Simulation summary

LAK gives a sheet of Al$_2$TeSe (remark: doubtful) an E$_{vac}$ − E$_{VBM}$ of 5.68 eV.
r2SCAN gives Sn$_4$Ge$_2$Se$_3$Te$_3$ (P2/m, #10) (P = 2 GPa) an average volume per atom of 27.0 Å^3/atom.
PBE predicts that MgSeO4 (Cmcm) (+1.5% biaxial strain in the (001) plane) has a longest Mg–neighbour distance in the first coordination sphere of 2.197 angstrom and a lattice strain perpendicular to the (001) planes of -1.005 %.
PBEsol predicts that SnGe2SiO8 (C2/m) (-1% uniaxial strain along [001]) has a lattice constant a of 8.840 angstrom, a b lattice parameter of 5.879 angstrom, a lattice parameter c of 4.439 angstrom, a ρ$_{calc}$ of 6.048 g/cm³, a mean nearest-neighbour distance of 1.844 angstrom and a shortest O–neighbor distance in the first coordination shell of 1.776 angstrom.
PBEsol predicts that Ge$_2$BiSbTe$_5$ (Cm, #8) ((001) in-plane biaxial strain of -0.8%) has a longest Te–neighbour distance in the first coordination sphere of 3.253 angstrom and a lattice strain perpendicular to the (001) planes of 0.411 %.
r2SCAN predicts that HfZr2TiSe8 (P-4m2) has an E$_{form}$ of -1.16 eV per atom.
r2SCAN predicts that a sheet of GaIn$_5$Se$_6$ (biaxially strained in plane by -0.75%) has a strain energy of 0.998 meV atom⁻¹ and a mean in-plane stress (σ$_{xx}$ + σ$_{yy}$)/2 (negative in compression) of -0.598 N/m.
r²SCAN+rVV10 predicts that Al$_3$InSb$_4$ (Amm2, #38) has a calculated E$_g$ (direct) of 1.081 eV.
PET-MAD-S 1.6 (machine-learned potential) gives Al$_4$PAs$_2$Sb (Pm, #6) an E$_{form}$ of -0.52 eV per atom.
In the lab, Si0.5Ge0.5 (alloy, amorphous) shows an optical gap of 1.45 eV (film, hydrogenated a-Si,Ge:H, about 50 at.% Ge, glow discharge, Tauc plot). PBE predicts that zinc-blende SiGe (F-43m) has a calculated E$_g$ of 0.58 eV.
r²SCAN+rVV10 predicts that SbB$_7$N$_8$ (P-6m2, #187) has a D(E) averaged from about 0.4 eV below to about 0.4 eV above E$_F$ of 0.108 states/eV per atom.
SevenNet-l3i5 (machine-learned potential) gives NbTaS$_5$ (Pmn2$_1$, #31) (remark: doubtful: it relaxed to a cell whose proportions differ from the given one's by over 8%) an E$_{form}$ of -0.71 eV per atom.
PW91 predicts that bismuth monoselenide (Fm-3m, #225) has a D(E) averaged from about 0.2 eV below to about 0.2 eV above E$_F$ of 0.748 states/eV per atom, a mean carrier speed at the Fermi energy of 9.465 10⁵ m/s, an elastic stiffness coefficient c$_{11}$ of 110.0 GPa, an elastic stiffness coefficient c$_{12}$ of 29.79 GPa and an elastic stiffness coefficient c$_{44}$ of -6.40 GPa.
PBEsol+D3(BJ) gives Ga$_4$C (Pm-3m, #221) an average volume per atom of 15.6 Å^3/atom.
PBE predicts that Al$_5$P$_2$As$_3$ (R3m, #160) (biaxially strained by +1% in the (0001) plane, cell otherwise fixed) has an average electron effective mass of 0.33 m0.
In experiments on NiAl (Pm-3m), the volume is 11.96 Å³/atom (diffraction). PBE predicts that β-nickel monoaluminide has an average volume per atom of 12.1 Å^3/atom.
Experiment gives SnTe (Fm-3m) a volume of 31.55 Å³/atom (diffraction). PBE gives rock-salt SnTe (Fm-3m) an average volume per atom of 33.4 Å^3/atom.
LDA predicts that GeSi$_3$ (Pmn2$_1$, #31) ((001) in-plane biaxial strain of +0.75%) has a strain energy of 1.190 meV atom⁻¹ and a ⟨σ$_∥$⟩ (tension positive) of 1.254 GPa.
r2SCAN predicts that SnAg$_2$MgS$_4$ (I-4, #82) (remark: doubtful: it includes the strain energy of another functional's geometry) has an E$_{form}$ of -0.68 eV per atom.
PBE predicts that ZrGeSi$_2$O$_8$ (C2/m, #12) (biaxially strained by +2.4% in the (001) plane, cell otherwise fixed) has an average electron effective mass of 0.40 m0.
PBEsol gives L12 Fe3Pt (Pm-3m) a D(E) averaged from about 0.2 eV below to about 0.2 eV above E$_F$ of 1.113 states/eV per atom, a mean carrier speed at the Fermi energy of 2.997 10⁵ m/s, a spin polarization P close to the Fermi level of -42.21 %, an arithmetic mean of the Voigt and Reuss shear moduli of 58.66 GPa, an isotropic Young's modulus in the Voigt–Reuss–Hill (VRH) scheme of 158.9 GPa and an elastic stiffness coefficient c$_{11}$ of 216.2 GPa.
PBE predicts that NbVO5 (Cm) (+1.5% biaxial strain in the (001) plane) has an average electron effective mass of 1.24 m0.
Experiment gives unstrained HfW2 (Fd-3m) a = 7.591 Å (diffraction). Experiment gives unstrained HfW2 (Fd-3m) a density of 16.8 g/cm³ (approximate). PBE gives C15 HfW2 (Fd-3m) (+2% uniaxial strain along [111]) a lattice constant a of 7.640 angstrom, a ρ$_{calc}$ of 16.27 g/cm³, a mean nearest-neighbour distance of 2.841 angstrom, a shortest Hf–neighbor distance in the first coordination shell of 3.143 angstrom, a longest Hf–neighbour distance in the first coordination sphere of 3.362 angstrom and an average strain perpendicular to the loading direction of -0.567 %.
PBEsol predicts that tetragonal TlInTe2 (I4/mcm) (+3% shear strain between [100] and [001]) has a calculated E$_g$ (direct) of 0.645 eV.
LDA (VWN) predicts that VWNb$_2$O$_8$ (Pmmm, #47) has a D(E) averaged from about 0.4 eV below to about 0.4 eV above E$_F$ of 0.523 states/eV per atom, a spin polarization P close to the Fermi level of 21.64 % and a largest local magnetic moment (spin contribution) of 1.522 μB.
r2SCAN predicts that Ru$_4$GeSi$_3$ (R3, #146) ((0001) in-plane biaxial strain of +1.5%) has an average volume per atom of 13.7 Å^3/atom.
PBEsol predicts that Ga$_2$InB$_2$As$_5$ (I-4m2, #119) has a Θ$_D$ (elastic) of 372.2 K.
PET-OMat-S+D3(BJ) (machine-learned potential) gives SnHfS$_2$Se$_2$ (P2/m, #10) ((100) in-plane biaxial strain of -1.5%) a lowest optical phonon frequency at Γ (imaginary shown as negative) of 38.41 cm-1.
GFN1-xTB (tight binding) predicts that VMo$_2$WS$_8$ (Pmm2, #25) ((001) in-plane biaxial strain of +4.5%) has an average volume per atom of 18.1 Å^3/atom.
PBE gives gallium tantalate (Cmc2$_1$, #36) (remark: doubtful) a reciprocal of the direction-averaged inverse hole effective mass of 1.451 m0.
revTPSS predicts that Pd$_2$SrAs$_2$ (I4/mmm, #139) (remark: doubtful: it includes the strain energy of another functional's geometry) has an E$_{form}$ of -0.76 eV per atom.
r²SCAN+rVV10 gives Os$_2$ReYSi$_2$ (Cmmm, #65) (P = 1.5 GPa) a D(E) averaged from about 0.2 eV below to about 0.2 eV above E$_F$ of 0.652 states/eV per atom.